Simulation summary

| crystal | space group | case | method | remark | result | observed |
|---|---|---|---|---|---|---|
| monoclinic In<sub>5</sub>P<sub>2</sub>As<sub>3</sub> | Cm | P<sub>In</sub> (q = 0) (site 2 of 5), 30 atoms per supercell | HSE06 | doubtful | theoretical largest E<sub>g</sub> near the Fermi energy 0.689 eV; theoretical energy gap between occupied and unoccupied states 0.689 eV | In5P2As3 (alloy, F-43m): band gap = 0.79 eV (film, 77 K, photoluminescence) |
| triclinic Ag<sub>2</sub>W<sub>2</sub>O<sub>7</sub> | P-1 | Co<sub>Ag</sub> (site 1 of 2), 1/8 substitution | DD-r2SCANH | doubtful | theoretical largest E<sub>g</sub> near the Fermi energy 2.483 eV | - |
| orthorhombic BiTaO<sub>4</sub> | Pnc2 | Sn<sub>Bi</sub>, 1/4 substitution | HISS | - | theoretical largest E<sub>g</sub> near the Fermi energy 1.869 eV; theoretical energy gap between occupied and unoccupied states 1.470 eV; net spin magnetic moment per cell 1 Bohr magnetons; maximum atom-resolved spin moment 0.234 Bohr magnetons | undoped BiTaO4 (P-1): band gap = 3.06 eV (powder, UV-vis diffuse reflectance) |
| rhombohedral KNbO<sub>3</sub> | R3m | - | HSE06 | - | theoretical largest E<sub>g</sub> near the Fermi energy 3.677 eV; theoretical energy gap between occupied and unoccupied states 3.677 eV | - |
| cubic K<sub>4</sub>Ta<sub>3</sub>NbO<sub>12</sub> | Im-3m | Nb<sub>Ta</sub> (q = 0), 40 atoms per supercell | vdW-DF-C09 | - | theoretical largest E<sub>g</sub> near the Fermi energy 1.704 eV; theoretical energy gap between occupied and unoccupied states 1.704 eV | - |
| orthorhombic Rb<sub>2</sub>Pt<sub>3</sub>Se<sub>4</sub> | Fmmm | Ba<sub>Rb</sub>, 1/8 substitution | PBEsol | - | theoretical largest E<sub>g</sub> near the Fermi energy 0.816 eV; theoretical energy gap between occupied and unoccupied states 0.000 eV | - |
| tetragonal Mg<sub>25</sub>Mn<sub>2</sub>Se<sub>27</sub> | I-4m2 | middle dopant pair | HSE06 | - | theoretical largest E<sub>g</sub> near the Fermi energy 3.312 eV; theoretical energy gap between occupied and unoccupied states 3.312 eV; net spin magnetic moment per cell 10 Bohr magnetons; maximum atom-resolved spin moment 4.563 Bohr magnetons; E<sub>int</sub> of the pair (< 0 for attraction) 0.000 eV | - |
| eulytine (Bi<sub>4</sub>Si<sub>3</sub>O<sub>12</sub>) | - | - | HSE06 | - | theoretical largest E<sub>g</sub> near the Fermi energy 5.375 eV; theoretical energy gap between occupied and unoccupied states 5.375 eV | optical gap = 4.35 eV (single crystal, transmission cut-off wavelength) |